Computed values

crystal  symmetry  method  remark  calculated band gap [eV]  experimental value
LaRhSi  P4/nmm, #129  r2SCAN+rVV10  -  0.00  LaRhSi (cubic, P213): band gap = 0 eV (a metal, no gap)
ZnCoS2  P3m1, #156  HSE06  -  2.84  -
tungsten(V) oxide  C2/c, #15  r²SCAN  -  0.00  -
Ca2LuRuO6  P2_1/c, #14  r²SCAN  -  1.16  -
HfSiTe4  Cmc2_1, #36  HSE06  -  0.85  -
cadmium metatitanate  R3c, #161  HSE06  -  4.10  CdTiO3 (Pnma): band gap = 2.8 eV (powder, diffuse reflectance)
TmScTeS2  C2/m, #12  r²SCAN  4f levels left out  1.61  -
Ra2CeO4  I4/mmm, #139  HSE06  -  4.20  -
CaLu2HfO6  Pmn21  r²SCAN  -  3.63  -
AgPS3  C2/m  HSE06  -  1.99  -
Sr2ZrTiO6  I4/m, #87  HSE06  -  4.20  -
potassium hexafluorotantalate(V)  R-3, #148  r2SCAN0  -  9.93  -